DFT results

1. SrPbTi2O6 in Imm2: r²SCAN (remark: doubtful) directional harmonic mean hole mass ⟨1/mh*⟩⁻¹ 1.046 m_0
2. RuCo3Si4 in R3, +4.5% biaxial strain in the (10-10) plane: PBEsol c 8.148 angstrom, mass per unit volume 6.823 g cm⁻³, average nearest-neighbor distance ⟨dNN⟩ 2.316 angstrom, shortest Ru–neighbor distance in the first coordination shell 2.341 angstrom, largest Ru–ligand distance in the first coordination shell 2.908 angstrom, relative change in the (10-10) interplanar spacing -3.234 %
3. MgCd3Se4 in Amm2: revPBE directional harmonic mean hole mass ⟨1/mh*⟩⁻¹ 0.277 m_0
4. LuIn2GaO6 in R3: PBE (remark: doubtful) c 14.60 angstrom, average of the 6 shortest interatomic distances from the Lu site 2.247 angstrom
5. Zr4S4SeTe3 in R3m: PET-MAD-S 1.6 (machine-learned potential) (remark: without LO-TO splitting) ω_max(Γ) 313 1/cm
6. CoPb2TeO6 in Fm-3m: PBE (remark: not the ground state) spin polarization near EF -97.81 %, maximum local spin moment 2.475 μB [observed: CoPb2TeO6 (P21/c): ordered moment = 2.43 μB (for Co, at 5 K, by neutron diffraction, on a powder)]
7. VTe4 in C2/c: r²SCAN (remark: doubtful: it includes the strain energy of another functional's geometry) ΔHf -0.16 eV per atom
8. Li5BiO in F-43m: r²SCAN directional harmonic mean hole mass ⟨1/mh*⟩⁻¹ 0.203 m_0